First-principles data

- LuSbAs (space group C2), +3% uniaxial strain along [010]: RPBE D(E) averaged from about 0.4 eV below to about 0.4 eV above EF 0.298 states/eV per atom
- 1T-NiTe₂ (space group P-3m1, no. 164): PBE+D3(BJ) volume per atom 22 Å³/atom [lab value: volume 22.94 Å³/atom (diffraction)]
- trigonal W₄SSe₇ (space group P3m1, no. 156), -2% biaxial strain in the (0001) plane: rev-vdW-DF2 theoretical VBM–CBM gap 0.7 eV
- rhombohedral FeF3 (space group R-3c), +3% biaxial strain in the (0001) plane: r²SCAN magnetization M 0.0 μB/atom
- monoclinic GeSiN₂O (space group Cm, no. 8), +1.5% biaxial strain in the (001) plane: PET-OMat-S (machine-learned potential) volume per atom 13 Å³/atom
- MgZnSn4O10 (space group Amm2), +2% biaxial strain in the (001) plane, other dimensions held: DFT-LDA theoretical VBM–CBM gap 1.2 eV
- Pb2ZrTiO6 (space group P4mm), +2.4% biaxial strain in the (110) plane: PET-MAD-S 1.6 (machine-learned potential) strain energy 9.276 meV atom⁻¹, average in-plane normal stress (+ tensile, − compressive) 4.365 GPa
- hexagonal Ga₂TeSe (space group P6₃mc, no. 186), -3% biaxial strain in the (0001) plane: DFT-LDA volume per atom 25 Å³/atom
- CoNi3B2 (space group C2), -2.4% biaxial strain in the (100) plane: MACE-MPA-0 (machine-learned potential) volume per atom 9 Å³/atom
- rock salt SnS, +1% biaxial strain in the (001) plane: GGA-PBEsol (remark: without LO-TO splitting) highest phonon wavenumber at q = 0 (without LO–TO splitting) 33 cm^-1
- hexagonal NiCu₉ (space group P-6m2, no. 187), -1% uniaxial strain along [11-20]: GGA-PBEsol unit-cell parameter a 2.505 Å, c-axis lattice parameter 20.74 Å, theoretical density 9.357 g/cc, mean nearest-neighbour (NN) spacing 2.479 Å, shortest Ni–X distance (X in the first shell) 2.479 Å, longest Ni bond length in the first coordination shell 2.505 Å
- ZrN (space group Fm-3m), on the lattice of TiN: GGA-PBEsol (remark: without LO-TO splitting) highest phonon wavenumber at q = 0 (without LO–TO splitting) 739 cm^-1
- trigonal Hf₂ZrSe₆ (space group P-3m1, no. 164), +1.6% biaxial strain in the (0001) plane: PBE+D3(BJ) theoretical direct gap Eg,dir 0.893 eV
- trigonal Sn₂Re₂S₇Se (space group P3m1, no. 156), -1% biaxial strain in the (0001) plane: vdW-DF-C09 D(E) averaged from about 0.4 eV below to about 0.4 eV above EF 0.379 states/eV per atom
- tetragonal Y₂Hf₂O₅Se₂ (space group I4/mmm, no. 139), at 4 GPa: HSE theoretical VBM–CBM gap 2.9 eV
- triclinic Na₄CuPdF₈ (space group P-1, no. 2): PBEsol+U magnetization M 0.1 μB/atom
- NaAgClBr (space group R3m), -0.75% biaxial strain in the (0001) plane: GGA-PBEsol (remark: without LO-TO splitting) highest phonon wavenumber at q = 0 (without LO–TO splitting) 171 cm^-1
- hexagonal SnSi₂ (space group P6/mmm, no. 191), at 3 GPa: GGA-PBEsol volume per atom 19 Å³/atom
- orthorhombic PtNiSi₂ (space group Pmc2₁, no. 26), -2% uniaxial strain along [010]: WC (remark: doubtful: it includes the strain energy of another functional's geometry) strain energy 0.251 meV atom⁻¹
- tetragonal BaAu₂Se₂ (space group I4/mmm, no. 139): DFT-LDA lowest optical phonon frequency at Γ (imaginary shown as negative) -27.95 cm^-1
- hexagonal AuAgIn (space group P6₃/mmc, no. 194): GGA-PBEsol formation energy per atom 0.0 eV/atom
- rhombohedral NaNiAsO₄ (space group R-3, no. 148): r²SCAN maximum local spin moment 1.690 μ_B
- rhombohedral MgZnSi₂O₆ (space group R3, no. 146): MACE-MPA-0+D3(BJ) (machine-learned potential) lowest optical phonon frequency at Γ (imaginary shown as negative) 150.5 cm^-1
- rhombohedral ZrVWC₂ (space group R3m, no. 160): PET-OMAD-S (machine-learned potential) stiffness matrix element C44 89.27 GPa, Poisson's ratio (Voigt–Reuss–Hill average) 0.295, longitudinal acoustic velocity (polycrystalline average) 6.175 km s⁻¹, transverse sound velocity vt of the polycrystalline aggregate 3.329 km s⁻¹, Debye temperature from elastic wave velocities 484.0 K
- WMoS3Se (space group P3m1): PET-MAD-S 1.6+D3(BJ) (machine-learned potential) volume per atom 19 Å³/atom
- CaHCl (space group P63/mmc): GGA-PBE lowest optical phonon frequency at Γ (imaginary shown as negative) 109.5 cm^-1
- MoReSe₄, isolated sheet, +0.8% uniaxial strain in its plane, at right angles to a shortest lattice vector: DFT-LDA E_vac − EF 4.6 eV
- Ni, -1.5% biaxial strain in the (111) plane: MEAM (force field) volume per atom 11 Å³/atom [lab value: unstrained Ni (Fm-3m): volume 10.94 Å³/atom (293 K, diffraction)]
- tetragonal TlGaSeTe (space group P4/mbm, no. 127): TASK theoretical VBM–CBM gap 1.4 eV
- rhombohedral SnO₂ (space group R32, no. 155): rigid-ion Morse (force field) (remark: without LO-TO splitting) highest phonon wavenumber at q = 0 (without LO–TO splitting) 877 cm^-1 [lab value: SnO2 (rutile, P42/mnm): highest zone-centre phonon 779.2 cm⁻¹ (powder, Raman)]
- orthorhombic RuGe₂ (space group Cmce, no. 64): GGA-PBEsol volume per atom 16 Å³/atom
- Li2NiSiO4 (space group Fmm2): PET-OMat-S (machine-learned potential) (remark: doubtful) Debye temperature from elastic wave velocities 581.6 K